Calculated properties

crystal; space group; theory; remark; volume [Å³ per atom]; expt.
filled skutterudite LaFe4Sb12; -; HSEsol; -; 22.3; -
cubic LiZnP (lithium zinc phosphide); #216; r2SCAN meta-GGA; -; 15.5; volume = 16.08 Å³/atom (diffraction)
MgO; Fm-3m; AM05; -; 9.4; volume = 9.34 Å³/atom (diffraction)
orthorhombic TlHgCl3; #62; AM05; it relaxed far from the starting structure; 32.5; -
CsCl-type thallium chloride; -; BEEF-vdW; -; 31.1; volume = 29.68 Å³/atom (diffraction)
C15 Laves phase CeIr2; -; r2SCAN+D4; -; 18.0; -
monoclinic K2Mo3O10 (potassium trimolybdate); #15; PBE0; -; 17.1; volume = 16.02 Å³/atom (diffraction)
CsTmZnTe3; Cmcm; vdW-DF3-opt2; -; 34.6; volume = 34.86 Å³/atom (153 K, diffraction)
cubic Laves phase GdRh2; -; HSE06+D3; -; 16.8; -
L12 Cu3Au; #221; B3LYP; -; 14.2; volume = 13.08 Å³/atom (diffraction)
trigonal CaMg2Bi2; #164; revPBE; -; 31.6; volume = 29.76 Å³/atom (diffraction)
α-MgH2; P42/mnm; B3LYP; -; 10.2; volume = 10.27 Å³/atom (diffraction)
B2 LaMg; -; r2SCAN+D4; -; 31.2; volume = 31.17 Å³/atom (diffraction)
tetragonal TlGaTe2 (thallium gallium telluride); #140; r2SCAN0; -; 31.5; volume = 30.48 Å³/atom (diffraction)
hausmannite (manganese(II,III) oxide); -; DFT (PBEsol); -; 10.7; volume = 11.21 Å³/atom (diffraction)
tetragonal InAlP2; #122; BLYP; -; 24.4; -
hafnium tin carbide MAX phase; #194; r2SCAN meta-GGA; -; 17.3; -
MnP-type platinum monogermanide; -; B3LYP; -; 17.3; volume = 16.14 Å³/atom (diffraction)
monoclinic Tl2BiP2S7; #15; vdW-DF3-opt2; -; 25.3; volume = 25.30 Å³/atom (175 K, diffraction)
ferruccite (sodium tetrafluoroborate); -; r2SCAN-L; -; 11.6; volume = 12.11 Å³/atom (diffraction)
monoclinic NaV2O4; #15; revPBE+D3; -; 11.3; volume = 11.58 Å³/atom (293 K, diffraction)
monoclinic K3Nb2AsSe11; #9; optB88-vdW; -; 27.9; volume = 27.76 Å³/atom (diffraction)
rock-salt cadmium oxide; -; revPBE+D3; -; 13.2; volume = 12.94 Å³/atom (diffraction)
orthorhombic Cs2ZnGe3Te8; #19; r2SCAN meta-GGA; -; 38.3; volume = 35.86 Å³/atom (293 K, diffraction)